HSE gives Tc$_2$RhO$_8$ (C2/m, monoclinic) a largest sphere-integrated Rh moment magnitude of 0.20 Bohr magnetons and a largest sphere-integrated Tc moment magnitude of 0.15 Bohr magnetons.
When LaBr3 (P63/m) is measured, the optical gap is 5.4 eV (10 K, synchrotron luminescence excitation spectra). r²SCAN+rVV10 gives LaBr$_3$ (Cmcm, orthorhombic) a theoretical minimum direct band gap of 3.40 eV.
HSE gives Rh$_2$CrO$_6$ (P4$_2$/mnm, tetragonal) a theoretical E$_{gap}$ of 0.00 eV.
r²SCAN gives In$_2$Pt$_4$Pd$_3$ (C2/m, monoclinic) an absorptive part of the interband relative permittivity at 0.5 eV of 73, an absorptive part of the interband relative permittivity at 0.75 eV of 54, an absorptive part of the interband relative permittivity at 1 eV of 44, an absorptive part of the interband relative permittivity at 1.25 eV of 37, an absorptive part of the interband relative permittivity at 1.5 eV of 34 and an absorptive part of the interband relative permittivity at 2 eV of 22.